Computed values

With HSE06, we obtain for orthorhombic Rb2PtCr2Te4 (Fmmm) a computed band gap E_g of 1.55 eV.

With r²SCAN+U, we obtain for tetragonal SrGe2O5 (P43) a computed band gap E_g of 4.05 eV.

With r²SCAN+rVV10, we obtain for tetragonal Ba4P2S (I-42d) a computed band gap E_g of 1.49 eV.

With r²SCAN, we obtain for tetragonal Zr2TaW2C3 (I4/mmm) a computed band gap E_g of 0.00 eV.

Calculations on monoclinic CuCoF8 (C2/c) with HSE06 yield a computed band gap E_g of 1.72 eV.

Calculations on tetragonal Fe2RuO6 (P42/mnm) with r²SCAN+U yield a computed band gap E_g of 0.00 eV.

With r²SCAN, we obtain for tetragonal V2AuGe (P4/mmm) a computed band gap E_g of 0.00 eV.

Calculations on Ga5Al15O26 (R-3m) with r²SCAN yield a computed band gap E_g of 1.67 eV.

With HSE06, we obtain for tetragonal Cs2UO4 (caesium uranate) (I4/mmm) a computed band gap E_g of 3.76 eV.

Calculations on monoclinic Pd2TiO4 (P2/m) with HSEsol yield a computed band gap E_g of 1.10 eV.

Calculations on monoclinic Sn2VO5 (Pc) with r²SCAN+U+rVV10 yield a computed band gap E_g of 0.26 eV.

Calculations on monoclinic NaBeNi4Al6O18 (P21/m) with r²SCAN yield a computed band gap E_g of 0.92 eV.

Calculations on cubic NbGa3C6 (Pm-3m) with r²SCAN yield a computed band gap E_g of 0.00 eV.

With GW (G0W0 from HSE06), we obtain for triclinic B3NO6 (P1) (start: HSE06) a computed band gap E_g of 5.97 eV.

With HSE06+D3, we obtain for orthorhombic Ti8OsCu2Te (Pmmm) a computed band gap E_g of 0.00 eV.

Calculations on tetragonal Ti2Si (I4/mcm) with r²SCAN yield a computed band gap E_g of 0.00 eV.

Calculations on triclinic AgHg6InSi4O4F24 (P1) with r²SCAN yield a computed band gap E_g of 0.51 eV.

With DD-RSH-CAM with spin-orbit coupling, we obtain for Mg3SbN (Pm-3m) a computed band gap E_g of 1.17 eV. As measured, Mg3SbN (Pm-3m) has a smallest direct gap of 1.3 eV (film, 295 K, optical absorption onset).

Calculations on monoclinic Lu2MnVO6 (P21/c) with r²SCAN+U yield a computed band gap E_g of 0.45 eV.

Calculations on triclinic CaLaThB3N6 (P-1) with r²SCAN+rVV10 yield a computed band gap E_g of 2.61 eV.

With HSE06, we obtain for monoclinic SrLaMnTaO6 (Pc) a computed band gap E_g of 4.16 eV.

With r²SCAN, we obtain for monoclinic ScAlSiO5 (C2/c) a computed band gap E_g of 5.36 eV.

With DD-r²SCANH with spin-orbit coupling, we obtain for rhombohedral CaZr(BO3)2 (calcium zirconium borate) (R-3) a computed band gap E_g of 8.01 eV.

Calculations on Cs3Hg2SnBi (P21/m) with HSE06 yield a computed band gap E_g of 0.87 eV.

Calculations on FeIn2SiSe6 (P21) with r²SCAN+rVV10 yield a computed band gap E_g of 0.83 eV.

Calculations on triclinic La12Cu5AlSi3Se9S19 (P1) with HSE06 yield a computed band gap E_g of 2.60 eV.

Calculations on hexagonal FeF3 (ferric fluoride) (P6/mmm) with r²SCAN+U yield a computed band gap E_g of 3.76 eV.

Calculations on SrMn(CO3)2 (R-3c) with r²SCAN+U yield a computed band gap E_g of 4.38 eV.

Calculations on orthorhombic BaCu2S2 (Pnma) with HSE06 yield a computed band gap E_g of 2.07 eV. As measured, it has a band gap of 2.3 eV (α).

Calculations on Mn2NiCuAl2 (C2/m) with r²SCAN yield a computed band gap E_g of 0.00 eV.

With r²SCAN+rVV10, we obtain for Ge3SiTe5 (P3m1) a computed band gap E_g of 0.00 eV.

With HSE06, we obtain for TlMg2RuO6 (R3) a computed band gap E_g of 2.49 eV.